Computed values

- NiPt3Zn (Cmcm, no. 63), ↑↓↑↓ spin stacking of (001) planes: r2SCAN volume per atom 14.0 Å³/atom
- ruthenium (Ru), uniaxial strain ε = -1.5% along [11-20]: GFN1-xTB (tight binding) volume per atom 13.9 Å³/atom; vs measured: unstrained Ru (P63/mmc): volume 13.55 Å³/atom (diffraction)
- selenium (Se) (Cmme, no. 67), pressurized to 3 GPa: rVV10 volume per atom 26.4 Å³/atom; vs measured: Se (P21/c) at ambient pressure: volume 30.28 Å³/atom (diffraction)
- CsRbLa2O4 (P-6m2): OFR2 volume per atom 19.9 Å³/atom